Calculated properties

weberite Ca2Sb2O7 was studied in G0W0@r2SCAN, where its theoretical band gap by G0W0 equals 4.56 eV. In experiments on it, the band gap is 3.9 eV (weberite).
tetragonal double perovskite Sr2GaSbO6 was studied in G0W0@r2SCAN, where its theoretical band gap by G0W0 equals 3.84 eV. When it is measured, the band gap is 3.83 eV (B-site ordered tetragonal double perovskite, powder, 300 K, diffuse reflectance).
Within G0W0@r2SCAN, trigonal lithium rhenium oxide (Li4Re2O9) (space group P-3c1) is found to have a theoretical band gap by G0W0 of 4.64 eV.